Computed values

DFT-r2SCAN gives Gd3CuSiS7 (P6_3, hexagonal) a volume of 20.5 Å³/atom.

Experiment gives CeFe4P12 (Im-3) a band gap of 0.13 eV (filled skutterudite, single crystal, fit to activated behaviour). DFT-r2SCAN predicts that skutterudite CeFe4P12 has a calculated band gap of 0.55 eV.

r2SCAN linear response, mean field predicts that LiMn3Fe2S6 (C2, monoclinic) (transition: Curie) has a mean-field Curie temperature by linear response of 742 K.

DFT-r2SCAN predicts that MnCr2TeS3 (Cm, monoclinic) has a magnetic moment of 1.57 μB/atom.

DFT-r2SCAN gives Mn2GeN3 (Cmc2_1, orthorhombic) a density of 5.33 g/cm³, a cohesive energy of 4.49 eV/atom and a states at Fermi level of 0.082 per eV per atom.

DFT-PBE predicts that DyAu2Ga (P2_1/c, monoclinic) has a bulk modulus of 98 GPa.

DFT-r2SCAN predicts that Li3CuS2 (R-3c, rhombohedral) has a magnetic moment of 0.00 μB/atom.

DFT-r2SCAN predicts that TaCuSi2 (P4/nmm, tetragonal) has a density of 9.00 g/cm³, an energy above competing phases of -1 meV/atom, a cohesive energy of 5.66 eV/atom and a states at Fermi level of 0.16 per eV per atom.

DFT-HSE06 gives BiGeTe3 (P-31m) a calculated band gap of 0.83 eV.

r2SCAN+rVV10 predicts that Rb2CrSnCl6 (P-1, triclinic) has a largest atomic moment of 3.38 μB, a magnetisation of 0.00 T and a lead of parallel spins over the best other order of -8.8 meV per magnetic atom.

r2SCAN+U predicts that Ba3FeOsO7 (Cm, monoclinic) has a density of 6.04 g/cm³ and an energy above competing phases of 78 meV/atom.

r2SCANh predicts that CuPSe (Pnma) has a volume of 19.3 Å³/atom.